First-principles data

compound & symmetry & system & theory & remark & result & lab value \\
\hline
tetragonal Ca2AgGa7 & P-4m2 & element: Ga & DFT-r2SCAN & - & mean Ga 2p3/2 core-level shift due to screening 0.00 eV & - \\
triclinic Ca2Bi10O17 & P1 & - & r2SCAN+rVV10 & - & shear modulus 15 GPa; modulus of elasticity 39 GPa & - \\
monoclinic GeP & - & nitrogen interstitial (N_i) & r2SCAN+rVV10, against HSE06's band edges & - & donor ionisation energy (EC − ED) 1.01 eV; acceptor ionisation energy (EA − EV) 0.38 eV; deepest defect level measured from the nearest band edge 0.38 eV & - \\
monoclinic AgZnInSe3 & Cm & - & r2SCANh & - & formation energy from the elements -0.67 eV atom⁻¹ & - \\
YHf3O & Pm-3m & (100) surface & DFT-r2SCAN & - & surface energy σ 1.28 J/m² & - \\
rhombohedral V3Mn3Si2 & R32 & - & DFT-r2SCAN & - & bulk modulus K 87 GPa & - \\
monoclinic InAl31Sb16P16 & C2 & - & HSEsol & - & theoretical band gap 1.71 eV & - \\
tetragonal MgCd4Te5 & I-4 & (121) surface & DFT-r2SCAN & - & surface energy σ 0.41 J/m² & - \\
1T-CrTe2 & P-3m1 & - & r2SCAN+rVV10 & - & volumetric mass density 6.51 g/cc; decomposition energy ΔEd (compound minus competing phases) 18 meV atom⁻¹; crystal binding energy relative to isolated atoms 3.26 eV atom⁻¹; DOS(EF) 0.43 per eV per atom & - \\
tetragonal Ba7CaCu16O16 & I-42m & - & r2SCANh & - & mean atomic volume 16.0 Å³/atom & - \\
tetragonal Mo5Ge3 & I4/mcm & - & DFT-r2SCAN & - & bulk modulus K 231 GPa & - \\
Be2Ge2AsP3 & C2 & - & DFT-r2SCAN & - & bulk modulus K 87 GPa & - \\
orthorhombic CeTmRu & Pnma & (111) surface & DFT-r2SCAN & - & surface energy σ 1.30 J/m² & - \\
monoclinic LaNb(PO4)2(SO4) & Cc & (11-1) surface & r2SCAN+rVV10 & may be polar & surface energy σ 0.78 J/m² & - \\
zincblende AlAs & F-43m & - & DFT-HSE06 & - & theoretical direct gap Eg^dir 2.96 eV; theoretical band-gap energy (incl. SOC) 1.97 eV & smallest direct gap = 2.9 eV (zinc blende, photoresponse of surface barrier contact), band gap = 2.2 eV (0 K) \\
SrGa2Al2 & I4/mmm & - & DFT-r2SCAN & - & formation energy from the elements -0.43 eV atom⁻¹ & - \\
hexagonal EuYIn & P63/mmc & (11-23) surface & DFT-r2SCAN & - & vacuum work function 3.03 eV & - \\
orthorhombic CePtSi2 & Cmcm & (150) surface & DFT-r2SCAN & - & vacuum work function 3.92 eV & - \\
monoclinic K2CeO3 & C2/m & - & DFT-r2SCAN & - & formation energy from the elements -2.64 eV atom⁻¹ & - \\
BaAuAs & P63/mmc & - & DFT-r2SCAN & - & bulk modulus K 58 GPa & - \\
Nb2InC MAX phase & P63/mmc & (0001) surface & RPBE & on the Nb side of (0001), nearest to Nb & activation barrier Ea for dissociating gaseous N2 on the surface, calculated with the RPBE functional 0.02 eV & - \\
Ba2Cu2HfSe5 & C2/m & - & a search for surface states (r2SCAN) & may differ on a face or cut of like energy & theoretical surface Eg with a semi-local functional 0.28 eV & - \\
monoclinic Mg(ClO4)2 & P21/c & - & r2SCAN+rVV10 & - & formation energy from the elements -0.59 eV atom⁻¹ & formation enthalpy = -135.97 kcal/mol (298 K) \\
SrPb7Ti12O32 & Cm & - & HSE06+D3 & - & theoretical band-gap energy (incl. SOC) 2.83 eV; volumetric mass density 6.31 g/cc; decomposition energy ΔEd (compound minus competing phases) 43 meV atom⁻¹ & - \\